With SCAN, we obtain for ScOs2 (space group P63/mmc) an a of 5.153 Å and a unit cell dimension c of 8.430 Å. Experimentally, ScOs2 (P63/mmc) has a = 5.179, c = 8.484 Å (hexagonal Laves C14, MgZn2-type, 300 K, powder XRD).

Calculations on cubic SiP₂O₇ (space group No. 205) with B3LYP yield a heat of formation of -2.41 eV/atom.

With vdW-DF3-opt2, we obtain for rhombohedral K₃B₆O₁₀Br (space group No. 160) an a of 10.123 Å and a unit cell dimension c of 8.793 Å. When it is measured, a = 10.115, c = 8.859 Å (single crystal).

With PBEsol, we obtain for monoclinic Mg₇Si₄O₁₄(OH)₂ (space group No. 5) (remark: in the model cell's axes, which needn't be the real crystal's) a C11 of 250 GPa, a C12 of 66.0 GPa, a C13 of 87.3 GPa, a C33 of 271 GPa, a C44 of 85.5 GPa and a C66 of 80.1 GPa.